Computed values

MgCd4S4Te (space group I-4m2, No. 119) by PBEsol+SOC -> calculated band gap 0.45 eV
IrAg2CuAl4 (space group P3m1, No. 156) by DFT-LDA (remark: doubtful: it includes the strain energy of another functional's geometry) -> formation energy -0.31 eV per atom
C2H8FN4O4P (space group Cc), at 4.5 GPa by HLE17 -> calculated smallest direct gap 5.380 eV
Au4TeO5 (space group I4mm, No. 107) by r2SCAN-L -> density of states within about 0.2 eV of the Fermi level 0.298 states/eV per atom
Mg5SnSe4Te2 (space group Pmm2) by r2SCAN meta-GGA -> volume 24.2 Å³ per atom
Ag5Li3 (space group P4/mmm, No. 123) by r2SCAN meta-GGA (remark: doubtful) -> shortest distance from Li to its first shell of neighbours 2.769 Å
Co4Pd4Ni (space group I4/mmm, No. 139) by EAM (force field) -> bulk modulus 181 GPa
Zn4O3Se (space group I-42m, No. 121), on the lattice of Zn4O3S by DFT (PBEsol) -> shear modulus (Hill average) 31.08 GPa, Young's modulus (Hill average) 86.75 GPa, elastic constant C11 165.3 GPa, elastic constant C12 128.9 GPa, elastic constant C13 127.3 GPa
CsNaPdSi2 (space group P-6m2, No. 187) by HSE12 -> calculated smallest direct gap 1.251 eV, hole mass (harmonic mean over directions) 0.461 m_e
ScSbS (space group P4/nmm), +1.5% uniaxial strain along [001] by r2SCAN meta-GGA -> mean transverse strain -0.209 %
HfBi (space group P6_3/mmc, No. 194) by PET-OMAD-S (machine-learned potential) -> bulk modulus 88 GPa
Mg3TaAu4 (space group P4/mmm, No. 123), on the lattice of Mg3HfAu4 by MACE-MPA-0 (machine-learned potential) -> elastic constant C44 52.81 GPa, Poisson's ratio (Hill average) 0.351, longitudinal speed of sound in a polycrystal 3.005 km/s, transverse speed of sound in a polycrystal 1.439 km/s, elastic Debye temperature 182.5 K
La5As4Sb (space group Immm) by PET-OMat-S (machine-learned potential) (remark: without LO-TO splitting) -> highest zone-center phonon frequency 168 cm⁻¹
TiPtSe2Te2 (space group P3m1, No. 156) by rev-vdW-DF2 -> formation energy -0.62 eV per atom
Cd3CaO4 (space group Cmmm), +1% biaxial strain in the (001) plane, other dimensions held by HSE06 hybrid DFT -> calculated smallest direct gap 1.505 eV, energy relative to the unstrained cell 2.349 meV/atom, mean in-plane stress, positive in tension 2.966 GPa
CoNiAgCu (space group Pmm2, No. 25) by DFT (PBEsol) -> longest distance from Cu to its first shell of neighbours 2.591 Å
Mg2VO3 (space group Immm, No. 71), -1% uniaxial strain along [010] by HSE06 hybrid DFT -> volume 9.5 Å³ per atom
CuTlS2 (space group P-4m2, No. 115) by r2SCAN meta-GGA -> formation energy -0.32 eV per atom [experiment: CuTlS2 (phase not stated): formation enthalpy -98.6 kJ/mol (298 K, EMF)]
Fe2GaC (space group P-6m2), -1% biaxial strain in the (10-10) plane by DFT (PBEsol) -> volume 10.2 Å³ per atom
CoCu (space group P-3m1, No. 164) by PBEsol+SOC -> net magnetic moment 0.79 μB per atom
chrysene (C18H12), at 2 GPa by PET-OMAD-S+D3(BJ) (machine-learned potential) -> volume 8.0 Å³ per atom [experiment: C18H12 (C2/c) at ambient pressure: volume 9.49 Å³/atom (125 K, diffraction)]
NbAs (space group I41md) by PET-OMat-S (machine-learned potential) -> formation energy -0.66 eV per atom
Sb2S3 (space group R-3c, No. 167) by PET-OMAD-S (machine-learned potential) (remark: doubtful: it relaxed to a cell whose proportions differ from the given one's by over 8%) -> volume 25.4 Å³ per atom [experiment: Sb2S3 (Pnma): volume 24.38 Å³/atom (293 K, diffraction)]
TiTaO4 (space group I-4m2, No. 119) by r2SCAN meta-GGA -> net magnetic moment 0.14 μB per atom
AuIn5S4Se4 (space group P-42m) by DFT (PBEsol) -> density 5.578 g/cm³, mean distance to the nearest neighbour 2.509 Å, lattice constant a 5.639 Å, lattice constant c 11.38 Å, mean distance from the Au site to its 4 nearest neighbours 2.504 Å
CoAu2AgIn2 (space group R3m, No. 160) by PET-OMat-S (machine-learned potential) -> formation energy 0.11 eV per atom
Ba2In2O5 (space group P2_1/c, No. 14) by r2SCAN meta-GGA -> formation energy -2.17 eV per atom
MoSe2 (space group R-3m, No. 166) by DFT-LDA -> formation energy -0.47 eV per atom [experiment: MoSe2 (P63/mmc): formation enthalpy -234.2 kJ/mol (powder, 298.15 K, fluorine-combustion calorimetry)]
AlB3N3P (space group Amm2, No. 38) by SevenNet-0 (machine-learned potential) (remark: without LO-TO splitting) -> highest zone-center phonon frequency 1047 cm⁻¹
Ga6AlBN4As4 (space group P1) by PET-OMat-S+D3(BJ) (machine-learned potential) -> formation energy -0.21 eV per atom
MgLi2SiS4 (space group Aem2, No. 39) by vdW-DF3-opt1 (remark: doubtful: it includes the strain energy of another functional's geometry) -> formation energy -1.15 eV per atom
NbCrW4CN5 (space group Pm, No. 6) by HSEsol -> net magnetic moment 0.21 μB per atom